DFT results

According to r2SCAN+SOC, Pd_{Sn}^× in orthorhombic Sn2AuPd8 in Immm, no. 71 (33-atom supercell) has a density of states within about 0.4 eV of the Fermi level of 0.581 states/eV per atom. According to HSE12s, Ta4W3Mo4 in C2/m has a density of states within about 0.4 eV of the Fermi level of 0.463 states/eV per atom. According to DFT-HSE06, Ta_{Nb} (site 1 of 2) in rhombohedral Mo4WNb2 in R3m, no. 160 (substitution level 1/8) has a density of states within about 0.4 eV of the Fermi level of 0.392 states/eV per atom. At the DFT-r2SCAN level, YbPdZn in Pnma (remark: doubtful: the average over energy may be far from the value at the Fermi level itself, and can even change the other way) shows a density of states within about 0.4 eV of the Fermi level of 3.624 states/eV per atom. According to DFT-r2SCAN, As_{Si} (10-fold site) in orthorhombic molybdenum disilicide (MoSi2) in Pnma, no. 62 (substitution level 1/16) has a density of states within about 0.4 eV of the Fermi level of 0.119 states/eV per atom. According to r2SCAN+SOC, tetragonal Pd12PtCuV2 in I4/mmm, no. 139 has a density of states within about 0.4 eV of the Fermi level of 0.920 states/eV per atom. According to DFT-HSE06, monoclinic Ni8HfMg3 in Cm, no. 8 has a density of states within about 0.4 eV of the Fermi level of 0.534 states/eV per atom. At the TM level, tetragonal Ag3Pd12Ge in P4/mmm, no. 123 shows a density of states within about 0.4 eV of the Fermi level of 0.909 states/eV per atom. At the r2SCAN-L level, Li substituting for Mn in TiVWMn in F-43m (1 in 8) shows a density of states within about 0.4 eV of the Fermi level of 1.195 states/eV per atom. At the r2SCAN+SOC level, S_{C} (next to 4 Mo and 2 W) in orthorhombic ordered W0.5Mo0.5C in Imm2, no. 44 (substitution level 1/16) shows a density of states within about 0.4 eV of the Fermi level of 0.166 states/eV per atom. At the DFT-HSE06 level, a neutral Ni vacancy in MoRu2Ni in P4/mmm (32-atom cell) shows a density of states within about 0.4 eV of the Fermi level of 0.545 states/eV per atom. According to DFT-PBEsol, V_{Ni}^× (site 2 of 2) in hexagonal Ni6PtGe in P-6m2, no. 187 (24-atom supercell) has a density of states within about 0.4 eV of the Fermi level of 1.451 states/eV per atom, a spin polarisation near the Fermi level of -16.61 %, a net spin moment of the cell of 3.807 μB and a largest spin moment on one atom of 0.277 μB. At the MS-PBEl level, Ca_{Rh}^× in orthorhombic Sn4PdRhCa2 in Amm2, no. 38 (32-atom supercell) shows a density of states within about 0.4 eV of the Fermi level of 0.399 states/eV per atom. At the DFT-r2SCAN level, Ta_{Sc} (site 3 of 3) in tetragonal Cu4Sc3Y in P4/mmm, no. 123 (substitution level 1/12) (remark: doubtful: the average over energy may be far from the value at the Fermi level itself, and can even change the other way) shows a density of states within about 0.4 eV of the Fermi level of 0.705 states/eV per atom. At the DFT-PBEsol level, Ti_{Mn} in tetragonal Fe7Mn in P4/mmm, no. 123 (substitution level 1/4) (remark: doubtful) shows a density of states within about 0.4 eV of the Fermi level of 0.991 states/eV per atom, a spin polarisation near the Fermi level of 38.24 %, a net spin moment of the cell of 60.08 μB and a largest spin moment on one atom of 2.319 μB. According to DFT-HSE06, Ga_{Ge} (4-fold site) in orthorhombic Rh4MgSr2Ge3 in C222, no. 21 (substitution level 1/9) has a density of states within about 0.4 eV of the Fermi level of 0.311 states/eV per atom. According to r2SCAN+D3(BJ), orthorhombic AlGa2Sr in Pnma, no. 62 has a density of states within about 0.4 eV of the Fermi level of 0.287 states/eV per atom. At the DFT-r2SCAN level, a neutral Ir vacancy (site 4 of 5) in Hf3TiIr12 in P4/mmm (32-atom cell) shows a density of states within about 0.4 eV of the Fermi level of 0.760 states/eV per atom. According to WC, orthorhombic Fe2LaPN in Cmcm, no. 63 has a density of states within about 0.4 eV of the Fermi level of 0.781 states/eV per atom. According to DFT-HSE06, Zr2Nb2CN in P4mm has a density of states within about 0.4 eV of the Fermi level of 0.465 states/eV per atom. At the DFT-r2SCAN level, V_{Pt}^× (next to 2 Hf and 10 Pt) in tetragonal Pt8Hf in I4/mmm, no. 139 (27-atom supercell) shows a density of states within about 0.4 eV of the Fermi level of 0.756 states/eV per atom. According to DFT-r2SCAN, P_{N} in tetragonal Nb8CN4 in P4/mmm, no. 123 (P doping level: 12.5%) has a density of states within about 0.4 eV of the Fermi level of 0.529 states/eV per atom. As measured, AlFe2B2 (Cmmm) has an ordered moment of 1 μB (orthorhombic AlFe2B2 type, powder, for Fe, magnetometry). According to DFT-HSE06, orthorhombic AlFe2B2 in Cmmm, no. 65 has a density of states within about 0.4 eV of the Fermi level of 0.188 states/eV per atom, a spin polarisation near the Fermi level of -18.25 % and a largest spin moment on one atom of 1.818 μB. At the DFT-HSE06 level, As_{Pb} in tetragonal Pb2Pt in I4/mcm, no. 140 (substitution level 1/16) shows a density of states within about 0.4 eV of the Fermi level of 0.413 states/eV per atom. According to WC, V_{Sn}^× (next to 1 Ge and 3 Sn) in triclinic Sn5SiGe6 in P1, no. 1 (24-atom supercell) has a density of states within about 0.4 eV of the Fermi level of 0.268 states/eV per atom. According to SCAN, rhombohedral ordered CoSe1.25S0.75 in R3, no. 146 has a density of states within about 0.4 eV of the Fermi level of 0.752 states/eV per atom. According to vdW-DF-cx, a neutral Al-on-Ag antisite in TiAgCuAl in P4mm (32-atom cell) has a density of states within about 0.4 eV of the Fermi level of 0.648 states/eV per atom. According to PBEsol+D3(BJ), Cd_{In} (6-fold site) in tetragonal In3S4 in I41/amd, no. 141 (substitution level 1/12) has a density of states within about 0.4 eV of the Fermi level of 0.278 states/eV per atom. According to GAM, Cd_{Pd} in cubic PdV2 in Fd-3m, no. 227 (substitution level 1/8) has a density of states within about 0.4 eV of the Fermi level of 1.064 states/eV per atom. According to DFT (LDA), Pb_{In} (next to 2 Ir) in orthorhombic In4IrBa in Pmma, no. 51 (substitution level 1/16) has a density of states within about 0.4 eV of the Fermi level of 0.332 states/eV per atom. According to DFT-PBEsol, N_{C} (site 7 of 8) in rhombohedral MoW2Si5C8 in R3m, no. 160 (N doping level: 3.12%) has a density of states within about 0.4 eV of the Fermi level of 0.349 states/eV per atom. According to DFT-PBEsol, Si substituting for Al (site 4 of 4) in Ag3Al4 in R3m (1 in 16) (remark: doubtful) has a density of states within about 0.4 eV of the Fermi level of 0.306 states/eV per atom.